Crystal; Symmetry; System; Theory; Result; experimental value
VWS3Te; P3m1; -; PBE+D3(BJ); "density ρ 6.916 g/cc; average nearest-neighbor distance 2.435 Å; unit-cell parameter a 3.242 Å; unit-cell edge length c 12.09 Å; ⟨dNN⟩ (V site, 6-fold coordination) 2.366 Å"; -
GdGa2AlO6; Cm; -; DFT-PBE; "density ρ 5.755 g/cc; average nearest-neighbor distance 1.918 Å; unit-cell parameter a 12.60 Å; cell length b 3.221 Å; unit-cell edge length c 6.084 Å; β (conventional cell) 101.2 degrees"; -
GeBi4Te7; P-3m1; -; rev-vdW-DF2; "density ρ 7.491 g/cc; average nearest-neighbor distance 3.081 Å; unit-cell parameter a 4.389 Å; unit-cell edge length c 23.95 Å; ⟨dNN⟩ (Bi site, 6-fold coordination) 3.174 Å"; density = 7.638 g/cm³ (trigonal, from X-ray cell), a = 4.36, c = 23.92 Å (powder XRD)
RuCoIrSi6; I4mm; -; DFT-PBE; "density ρ 6.618 g/cc; average nearest-neighbor distance 2.383 Å; unit-cell parameter a 3.829 Å; unit-cell edge length c 17.83 Å; ⟨dNN⟩ (Ir site, 8-fold coordination) 2.482 Å"; -
Pb3ZnS3Se; Pm; -; DFT-r2SCAN; "density ρ 5.804 g/cc; average nearest-neighbor distance 2.561 Å; unit-cell parameter a 6.252 Å; cell length b 4.181 Å; unit-cell edge length c 9.448 Å; β (conventional cell) 92.92 degrees"; -
GeSnO4; P21; -; DFT-PBE; "density ρ 4.161 g/cc; average nearest-neighbor distance 1.837 Å; unit-cell parameter a 5.213 Å; cell length b 4.890 Å; unit-cell edge length c 7.993 Å; β (conventional cell) 90.14 degrees"; -
LiHgSi12; P6/mmm; -; DFT-PBE; "density ρ 2.139 g/cc; average nearest-neighbor distance 2.429 Å; unit-cell parameter a 6.762 Å; ⟨dNN⟩ (Si site, 3-fold coordination) 2.254 Å"; -
chromium diselenide; Pa-3; -; rev-vdW-DF2; "density ρ 6.306 g/cc; average nearest-neighbor distance 2.496 Å; unit-cell parameter a 6.047 Å; min. NN distance for Cr 2.496 Å"; -
PbSi7C8; R3m; -; DFT-PBEsol; "density ρ 4.634 g/cc; average nearest-neighbor distance 1.897 Å; unit-cell parameter a 3.153 Å; unit-cell edge length c 62.42 Å; ⟨dNN⟩ (Pb site, 4-fold coordination) 2.157 Å"; -
PbMgS2; P3m1; -; DFT-PBE; "density ρ 4.247 g/cc; average nearest-neighbor distance 2.569 Å; unit-cell parameter a 4.140 Å; unit-cell edge length c 7.789 Å; ⟨dNN⟩ (Mg site, 4-fold coordination) 2.498 Å"; -
Ni2ZnPb; Fm-3m; -; DFT-PBEsol; "density ρ 11.43 g/cc; average nearest-neighbor distance 2.640 Å; unit-cell parameter a 6.096 Å; ⟨dNN⟩ (Pb site, 8-fold coordination) 2.640 Å"; -
InGaSb2; Pmmn; under an applied pressure of 2 GPa; DFT-PBEsol; "density ρ 7.215 g/cc; average nearest-neighbor distance 2.857 Å; minimum first-shell coordination distance d_min of In 2.891 Å; maximum first-shell In–neighbour separation r_max 3.091 Å; volumetric change -17.64 %"; -